{"formula": "Al₅P₂As₃", "sg": "R3m", "xc": "GFN1-xTB (tight binding)", "C44 [GPa]": 26.92}
{"formula": "sodium tin antimonide NaSnSb", "sg": "P6₃mc", "xc": "PBE", "C44 [GPa]": 10.69, "ν_H": 0.274, "longitudinal sound velocity v_l (polycrystalline) [km/s]": 2.888, "transverse sound velocity v_t of the polycrystalline aggregate [km/s]": 1.611, "Debye temperature from elastic wave velocities [K]": 167.3}
{"formula": "geikielite (TiMgO₃)", "case": "on the lattice of MgGeO3", "xc": "rigid-ion Morse (force field)", "C44 [GPa]": 79.85, "ν_H": 0.310, "longitudinal sound velocity v_l (polycrystalline) [km/s]": 9.392, "transverse sound velocity v_t of the polycrystalline aggregate [km/s]": 4.929, "Debye temperature from elastic wave velocities [K]": 763.8, "expt.": "unstrained TiMgO3 (R-3): Debye temperature 687 K (from elastic constants, from the density and sound velocities measured by Liebermann); unstrained TiMgO3 (ilmenite structure, R-3): longitudinal speed of sound 8.38 km/s (polycrystal), transverse speed of sound 4.49 km/s (polycrystal)"}
{"formula": "InGaSb2", "sg": "P3m1", "xc": "MACE-MPA-0+D3(BJ) (machine-learned potential)", "C44 [GPa]": 19.02, "ν_H": 0.307, "empirical Vickers hardness estimate [GPa]": 3.233, "longitudinal sound velocity v_l (polycrystalline) [km/s]": 3.702, "transverse sound velocity v_t of the polycrystalline aggregate [km/s]": 1.954, "Debye temperature from elastic wave velocities [K]": 205.5}
{"formula": "Bi3Te2Se", "sg": "P3m1", "xc": "PET-OMat-S+D3(BJ) (machine-learned potential)", "C44 [GPa]": 24.77}
{"formula": "intermetallic NiAgCu₂", "sg": "P4mm", "xc": "SevenNet-0 (machine-learned potential)", "C44 [GPa]": 52.61, "ν_H": 0.398, "longitudinal sound velocity v_l (polycrystalline) [km/s]": 4.378, "transverse sound velocity v_t of the polycrystalline aggregate [km/s]": 1.800, "Debye temperature from elastic wave velocities [K]": 257.2}
{"formula": "Al₃In₂P₂As₃", "sg": "R3m", "xc": "MACE-MPA-0 (machine-learned potential)", "C44 [GPa]": 25.56, "ν_H": 0.318, "empirical Vickers hardness estimate [GPa]": 4.547, "longitudinal sound velocity v_l (polycrystalline) [km/s]": 5.277, "transverse sound velocity v_t of the polycrystalline aggregate [km/s]": 2.728, "Debye temperature from elastic wave velocities [K]": 313.0}
{"formula": "lonsdaleite Si", "xc": "Stillinger-Weber (force field)", "C44 [GPa]": 43.81, "ν_H": 0.296, "empirical Vickers hardness estimate [GPa]": 7.242, "longitudinal sound velocity v_l (polycrystalline) [km/s]": 8.427, "transverse sound velocity v_t of the polycrystalline aggregate [km/s]": 4.538, "Debye temperature from elastic wave velocities [K]": 555.4, "expt.": "Si (Fd-3m): Poisson's ratio 0.27 (298 K), Vickers hardness 11.7 GPa (175 g load); Si (cubic, Fd-3m): longitudinal speed of sound 9 km/s; Si (diamond, Fd-3m): transverse speed of sound 5845 m/s (298 K); Si (phase not stated): Debye temperature 625 K (100 to 300 K, calorimetric, chosen to fit specific heat at 100-300 K)"}
{"formula": "B2 ScAg", "sg": "Pm-3m", "xc": "LDA", "C44 [GPa]": 51.17, "ν_H": 0.354, "longitudinal sound velocity v_l (polycrystalline) [km/s]": 4.637, "transverse sound velocity v_t of the polycrystalline aggregate [km/s]": 2.202, "Debye temperature from elastic wave velocities [K]": 278.0}
{"formula": "GaTlSeTe", "sg": "P6̄m2", "xc": "PET-MAD-S 1.6+D3(BJ) (machine-learned potential)", "C44 [GPa]": 7.60, "ν_H": 0.283}
{"formula": "Sn₃Ge₂C₉", "sg": "R3m", "xc": "PET-OMat-S (machine-learned potential)", "C44 [GPa]": 14.53}
{"formula": "Li2CuIn", "sg": "Fm-3m", "xc": "PBE", "C44 [GPa]": 44.66, "ν_H": 0.296}